First-principles data

Compound & Symmetry & System & experiment & Method & Remark & Result \\
\hline
Sr2CuTl2O6 & Cmce & -1.6% uniaxial strain along [010] & - & PBEsol & - & first-shell Tl bond distance (max.) 2.103 Å; mean transverse normal strain 0.511 % \\
triclinic Rb2KNiF6 & P-1 & - & - & r2SCAN & - & magnetic moment 0.30 μB/atom \\
rhombohedral SbIn3O6 & R3 & - & - & PBEsol & - & lattice parameter a 5.628 Å; c-axis lattice parameter 14.57 Å; ρ 7.008 g/cm3; average nearest-neighbor distance ⟨dNN⟩ 2.157 Å \\
tetragonal Sr2HfMnO6 & P4/mmm & - & - & CHGNet 0.3.0 (machine-learned potential) & not the ground state & volume per atom 13.0 A^3/atom \\
rhombohedral ordered GaP0.5As0.5 & R3m & with the lattice vectors of In2PAs & - & GFN1-xTB (tight binding) & without LO-TO splitting & maximum zone-center phonon frequency (no LO-TO splitting) 260 cm^-1 \\
hexagonal InS & P-6m2 & with the lattice vectors of InSe & unstrained InS (orthorhombic, Pnnm): band gap = 2.11 eV (single crystal, 10 K, optical absorption) & HSE06@PBE & - & calculated band gap Eg 1.03 eV \\
orthorhombic FeNi2 & Cmcm & - & - & PBE & - & N(E) within ~0.4 eV of EF 0.923 states/eV per atom; spin polarization ratio near the Fermi energy -58.32 %; maximum local spin moment 2.736 μ_B; energy per atom referenced to the I4/mmm atomic arrangement -13.27 meV per atom \\
ZrWN2 & P-6 & -1% biaxial strain in the (0001) plane & - & r2SCAN & - & N(E) within ~0.4 eV of EF 0.149 states/eV per atom; E(ε) − E(0) 4.840 meV per atom; direction-averaged in-plane stress σip (positive for tension) -6.340 GPa \\
w-BN & - & +2.4% equibiaxial strain in (0001) & unstrained BN (F-43m): volume = 5.91 Å³/atom (diffraction) & PET-OMAD-S (machine-learned potential) & - & volume per atom 6.1 A^3/atom \\
cubic Mo6IrPt & Pm-3 & - & - & MACE-MPA-0 (machine-learned potential) & - & min. optical phonon freq. at Γ (imag. as negative) -33.44 cm^-1 \\
trigonal ordered PbS0.5Se0.5 & P-3m1 & - & - & PBEsol & - & reciprocal of the direction-averaged inverse hole effective mass 0.255 mₑ \\
cubic MgV2O6 & Fm-3m & - & - & PBEsol & - & calculated band gap Eg 0.00 eV \\
scrutinyite (PbO2) & - & +2% biaxial strain in (100), no Poisson relaxation & - & PBEsol & - & min. optical phonon freq. at Γ (imag. as negative) 78.03 cm^-1 \\
β-Si3N4 & - & - & volume = 10.39 Å³/atom (150 K, diffraction) & RPBE & - & volume per atom 10.8 A^3/atom \\
CuGaSi & P-43m & - & - & revPBE & - & N(E) within ~0.4 eV of EF 0.275 states/eV per atom \\
full-Heusler MnFe2Si & - & -1.2% uniaxial deformation along [111] & - & MACE-MPA-0 (machine-learned potential) & - & E(ε) − E(0) 1.812 meV per atom; uniaxial stress (+ tensile, − compressive) -4.531 GPa \\